According to PBEsol, ordered Hf0.6Ti0.4C (010) (Immm) (film thickness 4.5 Å) has an E_vac − E_F of 3.38 eV. According to PBEsol, PdHf2Si2 (100) (C2/m) (film thickness 17.9 Å) has an E_vac − E_F of 4.21 eV. According to HISS, Nb2Ta2CN (11-20) (P3m1) (film thickness 7.8 Å) has an E_vac − E_F of 3.34 eV. At the PBEsol level, Al3IrLa (100) (I4mm) (film thickness 10.7 Å) shows an E_vac − E_F of 3.90 eV. At the r2SCAN+rVV10 level, the (100) surface of La3Ni2N3P2 (I4/mmm) (3.8 Å film) shows an E_vac − E_F of 2.56 eV. At the PBEsol level, the (110) surface of Ag4Cu (Pmmm) (9.1 Å film) shows an E_vac − E_F of 4.59 eV. At the r2SCAN level, Cu4Pt5 (100) (I4/mmm) (film thickness 4.0 Å) shows an E_vac − E_F of 4.92 eV. According to LDA, an atomically thin sheet of VSe2 (R3m) (thickness of 2 layers) has an E_vac − E_F of 5.77 eV. When VSe2 (P-3m1) is measured, the work function is 5 eV (film, 1 layer, 300 K, synchrotron photoemission). At the HLE17 level, a slab model of the (001) surface of In2CuLa (slab thickness of about 11 Å, indexed in the ordered cell, In atoms nearest the surface replaced with Cd) shows an E_vac − E_F of 4.16 eV. According to LDA, Au2GeBi2 (110) (P-1) (film thickness 7.7 Å) has an E_vac − E_F of 4.15 eV. According to HSE06, In4CuAg2 (001) (C2/m) (film thickness 10.5 Å) has an E_vac − E_F of 3.96 eV. At the r2SCAN+D3(BJ)+SOC level, the (100) surface of PtCu3 (I4/mmm) (5.6 Å film) shows an E_vac − E_F of 4.86 eV. According to AM05, AlAuTi (110) (I4mm) (film thickness 8.3 Å) has an E_vac − E_F of 4.06 eV. According to HSE06, a slab model of the (100) surface of Ni3Fe7 (around 13 Å thick, {110} surface in the parent cubic setting, substitutional Ru on the outermost Fe sites) (remark: doubtful) has an E_vac − E_F of 4.37 eV. At the r2SCAN+SOC level, AlMoWTi (110) (F-43m) (film thickness 8.8 Å) shows an E_vac − E_F of 4.61 eV. At the rev-vdW-DF2 level, an atomically thin sheet of WTaS4 (Pmmn) (thickness of 3 layers) shows an E_vac − E_F of 6.07 eV.